crystal, space group, system, expt., theory, remark, result
Mg3CdZn2Te6, Cm, -, -, SG4, doubtful: it includes the strain energy of another functional's geometry, formation energy -0.5 eV atom⁻¹
WFeIr6, P4/mmm, "neutral iridium-on-iron antisite defect, 32-atom supercell", -, PBEsol, -, DOS within ~0.4 eV of EF 0.723 states/eV per atom; spin polarization around the Fermi energy -1.37 %; total spin magnetic moment of the cell 2.996 μ_B; max. atomic spin moment ms 2.999 μ_B
Ga4P3As, I-42m, "zinc atom occupying a gallium lattice site, 25% Zn-doped", "GaP0.75As0.25 (alloy, F-43m): band gap 2.12 eV (300 K, indirect, single-crystal epitaxial film, optical measurement)", HSE06, -, calculated max. energy gap near EF 1.743 eV; calculated HOMO-LUMO energy gap ΔEHL 0.000 eV
MgLaNi2Ga2, P-3m1, "neutral Ga vacancy, 24-atom cell, from the pure elements", -, PBEsol, -, ΔEf 2.3 eV
VRu3Si2, P4/mmm, -, -, rMS-RPBEl, -, DOS within ~0.2 eV of EF 0.428 states/eV per atom; spin polarization around the Fermi energy 24.89 %
Hf3CSb, Cmcm, -, -, MS0, doubtful: it includes the strain energy of another functional's geometry, formation energy -0.7 eV atom⁻¹
SrCaSi, P31m, "neutral interstitial nitrogen atom, 27-atom supercell, referenced to the pure elements", -, PET-OMat-S (machine-learned potential), -, ΔEf -1.3 eV
YNiGe2(001) surface, Cmcm, slab thickness = 8.3 Å, -, MACE-MPA-0 (machine-learned potential), -, surface energy per unit area 1.0 J m⁻²
In2Ga2P3As, Amm2, "silicon atom occupying an indium lattice site, 1-in-8 replacement", -, r2SCAN, -, unit-cell edge length a 4.083 Å; unit cell dimension b 8.005 Å; c lattice constant 11.34 Å; average bond length at the dopant site (4 nearest neighbors) 2.316 Å; ΔV/V (per-atom volumes) -1.533 %
Sc4IrCoNi2, R-3m, -, -, MACE-MPA-0 (machine-learned potential), -, C44 53.90 GPa; Voigt-Reuss-Hill Poisson ratio ν_VRH 0.322; polycrystalline longitudinal elastic wave velocity vl 5.242 km/s; shear sound speed (polycrystalline) 2.684 km/s; ΘD (elastic) 355.0 K
Li8NbO6, R-3, "sulfur atom occupying an oxygen lattice site, 16.7% S-doped", -, WC, "doubtful: a missing or small moment may come from starting with too little spin, or none", DOS within ~0.4 eV of EF 0.331 states/eV per atom
TiMnRuSn, F-43m, "(110) surface, 8.7 Å film", -, LDA, -, total magnetic moment per atom 0.4 μB/atom
AlB2-type titanium diboride, P6/mmm, -, -, PBEsol+DMFT, -, largest persistent d-electron local moment in the paramagnet 0.023 μ_B; maximum equal-time d-shell moment 1.551 μ_B
zinc-blende gallium mononitride, F-43m, -, GaN (P63mc): volume 11.52 Å³/atom (diffraction), HSE06, -, cell volume per atom 11 A^3/atom
Hf2Ti3Si4, P21/c, "Sc substituting for Hf, 1 in 8", -, PBEsol, -, DOS within ~0.4 eV of EF 0.620 states/eV per atom
Sc2Ni6Ge, C2/m, -, -, SevenNet-0 (machine-learned potential), -, formation energy -0.5 eV atom⁻¹
FeCo2, P-3m1, -, -, r²SCAN+rVV10, -, DOS within ~0.4 eV of EF 0.746 states/eV per atom; spin polarization around the Fermi energy -63.35 %; max. atomic spin moment ms 3.013 μ_B
Mg5TiIr6, Immm, "(001) surface, 6.5 Å film", -, HISS, doubtful: it includes the strain energy of another functional's geometry, surface energy per unit area 2.0 J m⁻²
TiRh2Ni, P4/mmm, -, -, r²SCAN+rVV10, -, DOS within ~0.4 eV of EF 0.829 states/eV per atom
RbO2F2(100) surface, C2/m, slab thickness = 6.7 Å, -, r2SCAN, -, calculated VBM–CBM gap 0.0 eV
KNaTiF6, P312, "neutral interstitial xenon atom, 27-atom supercell", -, r2SCAN, -, maximum atomic displacement in the host lattice 0.727 Å
TaRuCo2, I4/mmm, "neutral vacancy on the tantalum sublattice, 32-atom supercell", -, r²SCAN+SOC, -, DOS within ~0.4 eV of EF 1.127 states/eV per atom
VW2GeSi5(100) surface, Fmm2, slab thickness = 6.8 Å, -, HSE06, -, calculated VBM–CBM gap 0.0 eV
Cd2Hg2SeTe3, Pmm2, "bromine atom occupying a tellurium lattice site (site 1 of 2), 1-in-12 replacement", -, r2SCAN, -, unit-cell edge length a 4.570 Å; unit cell dimension b 9.188 Å; c lattice constant 6.494 Å; average bond length at the dopant site (4 nearest neighbors) 3.063 Å; ΔV/V (per-atom volumes) 1.106 %